First-principles data

crystal; symmetry; experiment; method; result
Li3V5O10; P1; -; r²SCAN+U; E_f -2.4 eV/atom
Ti3Al2O; P4_132; -; DFT-r2SCAN; cell volume per atom 14 Å^3/atom
K3Ga2As2; Immm; -; DFT-r2SCAN; "modulus of rigidity 15.3 GPa; Young's modulus E 38 GPa"
Ti4ZnGa5(211) slab; P4/m; -; DFT-r2SCAN; vacuum work function 4.4 eV
scandium orthoaluminate perovskite; -; volume 9.30 Å³/atom (293 K, diffraction); DFT-r2SCAN; cell volume per atom 9 Å^3/atom
Zn2Ge2As3P; C2; -; DFT-r2SCAN; magnetic moment per atom 0.0 μ_B/atom
HfFeAl; Amm2; -; PBEsol+DMFT at 600 K with a fixed double counting, paramagnetic; "paramagnetic DMFT band gap 0.0 eV; m*/m_DFT from DMFT 2.35; Sommerfeld coefficient γ per formula unit from DMFT 32.3 mJ/(mol K²); largest unscreened (instantaneous) local moment along one axis within DMFT 2.09 μ_B; long-lived local magnetic moment (DMFT) 1.18 μ_B"
Mg3Te2Se; Cc; -; DFT-r2SCAN; E_f -1.2 eV/atom